Simulation summary

Crystal	Symmetry	Case	Functional	Result	expt.
AgCu2PS4	Pmn2_1	+1.6% biaxial strain in the (001) plane	r2SCAN meta-GGA	lattice parameter a 7.756 angstrom; lattice parameter b 6.368 angstrom; unit-cell parameter c 6.109 angstrom; theoretical density 4.339 g/cm³; average distance from each atom to its closest neighbor 2.193 angstrom; shortest P nearest-neighbour distance 2.082 angstrom	AgCu2PS4 (Pmn21): a = 7.632, b = 6.292, c = 6.176 Å (single crystal, 293 K, single-crystal X-ray diffraction, on the paper's own axes)
Mg3NBi	Pm-3m	-	r2SCAN meta-GGA	lattice parameter a 4.387 angstrom; theoretical density 5.818 g/cm³; average distance from each atom to its closest neighbor 2.375 angstrom	-